Computed values

Zn6Hg2S6TeSe (space group Imm2), +0.8% biaxial strain in the (001) plane / Stillinger-Weber (force field) / volume: 23 Å³ per atom
tetragonal CaNiSn (space group P4/nmm), -2% axial strain in the [001] direction / PET-OMat-S (machine-learned potential) / volume: 23 Å³ per atom
rhombohedral barium titanium oxide / vdW-DF-C09 / volume: 13 Å³ per atom [experiment: volume 12.83 Å³/atom (diffraction)]
β-stannous sulfide, (010) plane strained biaxially by +2% / r2SCAN / volume: 25 Å³ per atom [experiment: unstrained SnS (Pnma): volume 24.54 Å³/atom (diffraction)]
WGeO4 (space group Pnna) / PBEsol / volume: 13 Å³ per atom
hexagonal InAl2C (space group P63/mmc), at a pressure of 6 GPa / optB88-vdW / volume: 15 Å³ per atom
orthorhombic TiAl2 (space group Pmmn), (001) plane strained biaxially by -0.75% / PET-OMAD-S (machine-learned potential) / volume: 16 Å³ per atom [experiment: unstrained TiAl2 (Cmmm): volume 16.09 Å³/atom (diffraction)]
tetragonal ScZr3Cu4 (space group I4/mmm), I4/mmm site ordering, fraction of unlike pairs = 50% / r2SCAN / volume: 17 Å³ per atom
orthorhombic YIn2Ga2N5 (space group Immm) / SevenNet-0 (machine-learned potential) / volume: 12 Å³ per atom
21H-SiC (space group P3m1), -2% biaxial strain in the (0001) plane / Vashishta (force field) / volume: 10 Å³ per atom [experiment: unstrained SiC (R3m): volume 10.33 Å³/atom (diffraction)]
rhombohedral PdSnBi (space group R-3m) / rVV10 / volume: 26 Å³ per atom
triclinic Pt6Cu8SnPb (space group P-1), (001) plane strained biaxially by -1% / PET-OMat-S (machine-learned potential) / volume: 15 Å³ per atom
monoclinic PbCd3S4 (space group Pm), (001) plane strained biaxially by +1.5% / PBEsol / volume: 27 Å³ per atom
hexagonal nickel diselenide (space group P63mc) / r²SCAN+D3(BJ) / volume: 18 Å³ per atom [experiment: NiSe2 (Pa-3): volume 17.65 Å³/atom (diffraction)]
cubic barium silicide / SG4 / volume: 24 Å³ per atom [experiment: BaSi2 (P-3m1): volume 25.20 Å³/atom (diffraction)]
monoclinic Ta5Al (space group C2/m) / BEEF-vdW / volume: 18 Å³ per atom
orthorhombic MnFe8Ni3 (space group Pmmm), at a pressure of 7.5 GPa / HSE06 / volume: 12 Å³ per atom
TiCo2Al2 (space group R3m), -1% uniaxial strain along [0001] / PBEsol / volume: 13 Å³ per atom
tetragonal oxygen (space group P41212) / optB86b-vdW / volume: 18 Å³ per atom
monoclinic Sr3CaNi4O8 (space group Pm) / SevenNet-l3i5 (machine-learned potential) / volume: 13 Å³ per atom
triclinic C10H16O5 (space group P1), at a pressure of 1 GPa / r²SCAN+D3(BJ) / volume: 8 Å³ per atom [experiment: C10H16O5 (P1) at ambient pressure: volume 8.60 Å³/atom (200 K, diffraction)]
Bi2FeAlO6 (space group P4/mmm) / PBEsol (remark: doubtful) / volume: 11 Å³ per atom
rhombohedral BaAgAl2 (space group R-3m) / LDA+SOC / volume: 25 Å³ per atom
tetragonal yttrium diselenide (space group P42/mnm) / r2SCAN / volume: 31 Å³ per atom
rhombohedral Zr2V3Cr (space group R-3m) / PBEsol / volume: 16 Å³ per atom
orthorhombic CBrN (space group Pmmn), (010) plane strained biaxially by +1.6% / r²SCAN+D3(BJ) / volume: 22 Å³ per atom
tetragonal Au5AgSb (space group P4/mmm), (100) plane strained biaxially by -3% / SCAN+rVV10 / volume: 19 Å³ per atom
WSSe (space group P3m1) / GFN1-xTB (tight binding) (remark: doubtful: it relaxed to a cell whose proportions differ from the given one's by over 8%) / volume: 18 Å³ per atom
orthorhombic Ni4V2Ge5 (space group Ibam) / PET-MAD-S 1.6 (machine-learned potential) / volume: 14 Å³ per atom
tetragonal Sc5PtAg4 (space group P4/mmm) / MS1 / volume: 19 Å³ per atom
A15 Mo3Ge (space group Pm-3n), at 3 GPa / r2SCAN / volume: 15 Å³ per atom
trigonal Ta2NbSiC4 (space group P3m1) / r2SCAN / volume: 13 Å³ per atom